Simulation summary

1. wurtzite gallium arsenide (space group P6$_3$mc), -0.75% [11$\bar{2}$0] uniaxial strain: GFN1-xTB (tight binding) (remark: without LO-TO splitting) top optical phonon 219 cm-1; vs measured: GaAs (P63mc): highest zone-centre phonon = 267 cm⁻¹ (nanostructure, Raman scattering at room temperature)
2. M-type yttrium tantalate: DFT (r2SCAN) calculated band gap 4.60 eV; vs measured: band gap = 5.0 eV (transmittance)
3. NbMo$_2$VS$_8$ (space group P$\bar{6}$m2): DFT-LDA density of states within about 0.4 eV of the Fermi level 0.375 states/eV per atom, spin polarisation near the Fermi level -3.86 %, largest spin moment on one atom 0.305 μB
4. HfGeO4 (space group Cmmm), +2% biaxial strain in the (001) plane: HSE06@PBE calculated smallest direct gap 3.472 eV
5. Ti$_2$S$_3$Se (space group P3m1): DFT (r2SCAN) (remark: doubtful) density of states within about 0.2 eV of the Fermi level 0.144 states/eV per atom
6. W$_4$Se$_7$Te (space group P3m1), biaxial ε$_∥$ = -4.5%, (0001) plane: GFN1-xTB (tight binding) volume 17.4 Å³/atom
7. Hf$_6$CN$_5$ (space group P$\bar{3}$m1), +1% [1$\bar{1}$00] uniaxial strain: DFT (r2SCAN) mean transverse strain -0.261 %
8. Mg$_3$GaAlO$_6$ (space group R3m), +1.5% [0001] uniaxial strain: PBE0 calculated smallest direct gap 5.542 eV
9. Ba$_2$CuTe$_3$ (space group P$\bar{6}$), at 4 gigapascals: PBE+D3(BJ) (remark: doubtful) density of states at the Fermi level 1.398 states/eV per atom
10. AsF$_5$ (arsenic pentafluoride) (space group I4/m), biaxial ε$_∥$ = +0.5%, (001) plane: rev-vdW-DF2 lattice constant c 3.874 Å, density 3.474 g/cm³, longest distance from F to its first shell of neighbours 1.937 Å, strain normal to the (001) plane -0.034 %
11. Y3PbC (space group Pm-3m): revPBE energy of formation -0.62 eV/atom
12. rhombohedral boron carbide (space group R$\bar{3}$m): DFT (r2SCAN) volume 7.4 Å³/atom
13. PbGe3 (space group P3m1): PBE+D3(BJ) bulk modulus 41 GPa
14. MgCdZnO$_3$ (space group P3m1), biaxial ε$_∥$ = +1%, (11$\bar{2}$0) plane: DFT (PBEsol) (remark: doubtful) static permittivity 19.7
15. BaSrTi$_2$O$_6$ (BST50) (space group Pm), biaxial ε$_∥$ = -1.6%, (100) plane: DFT (PBEsol) longest distance from Ti to its first shell of neighbours 2.205 Å, strain normal to the (100) plane 2.265 %
16. Na$_2$AgSbBr$_6$ (space group Fm$\bar{3}$m): LAK (remark: doubtful: it includes the strain energy of another functional's geometry) energy of formation -1.06 eV/atom
17. ZrO$_2$ (zirconia) (space group P4$_2$/nmc), +3% axial strain along [001] at fixed cross-section: PET-OMat-S (machine-learned potential) (remark: without LO-TO splitting) top optical phonon 614 cm-1; vs measured: unstrained ZrO2 (tetragonal, P42/nmc): highest zone-centre phonon = 648 cm⁻¹ (powder, Raman spectroscopy)
18. Bi$_2$S$_3$ (bismuth sulfide), two-dimensional crystal, +1% in-plane biaxial strain: DFT (r2SCAN) hole mass (harmonic mean over directions) 1.046 m_e, energy relative to the unstrained cell 1.627 meV/atom, mean in-plane stress, positive in tension 0.965 N/m
19. NaIO$_2$Cl$_2$ (space group Cmcm): DFT (PBEsol) volume 21.5 Å³/atom
20. ZrTiSi$_2$ (space group Pmc2$_1$), +1% [100] uniaxial strain: DFT-LDA longest distance from Zr to its first shell of neighbours 2.833 Å, mean transverse strain -0.284 %
21. Mg$_3$Sb$_2$ (magnesium antimonide) (space group P$\bar{3}$m1), (0001) plane strained biaxially by -2.25%, remaining dimensions unchanged: DFT (r2SCAN) (remark: without LO-TO splitting) top optical phonon 266 cm-1
22. Ge$_2$SbScTe$_5$ (space group P3m1): DFT (PBE) mean electron mass 0.25 m_e
23. Sn$_2$Ge$_2$P$_2$IBr, two-dimensional crystal, +0.75% in-plane biaxial strain: DFT (PBE) calculated smallest direct gap 1.077 eV
24. CdSiAs$_2$ (cadmium silicon arsenide) (space group R3m), biaxial ε$_∥$ = +1.2%, (0001) plane: SCAN density of states within about 0.2 eV of the Fermi level 0.237 states/eV per atom
25. MgZnSe$_2$ (space group P3m1), +1.5% [11$\bar{2}$0] uniaxial strain: DFT (PBE) (remark: without LO-TO splitting) top optical phonon 281 cm-1
26. La$_2$LuAl$_3$O$_9$ (space group Cmmm), at 6 gigapascals: LAK hole mass (harmonic mean over directions) 0.889 m_e
27. TlI (thallium iodide), two-dimensional crystal, +4.5% in-plane biaxial strain: DFT (r2SCAN) energy relative to the unstrained cell 18.68 meV/atom, mean in-plane stress, positive in tension 0.951 N/m
28. monoclinic InGaO$_3$ (space group C2/m), (001) plane strained biaxially by +1.6%, remaining dimensions unchanged: DFT (PBEsol) mean electron mass 0.20 m_e
29. V$_2$CN (space group P4/mmm): DFT (PBE) lowest optical phonon at the zone centre (negative if imaginary) 202.4 cm⁻¹
30. In$_6$P$_5$As (space group C222), biaxial ε$_∥$ = +2.4%, (001) plane: DFT (r2SCAN) mean electron mass 0.05 m_e
31. BaSn (space group Cmcm): DFT-LDA (remark: doubtful) mean Fermi velocity 3.379 10⁵ m/s
32. Nb$_5$Cu$_4$Si$_4$ (space group I4/m), biaxial ε$_∥$ = +1%, (001) plane: DFT (PBE) lattice constant a 10.34 Å, lattice constant c 3.580 Å, density 7.216 g/cm³, mean distance to the nearest neighbour 2.453 Å, shortest distance from Si to its first shell of neighbours 2.348 Å, longest distance from Si to its first shell of neighbours 2.820 Å; vs measured: unstrained Nb5Cu4Si4 (tetragonal, I4/m): a = 10.191, c = 3.6 Å (X-ray diffraction)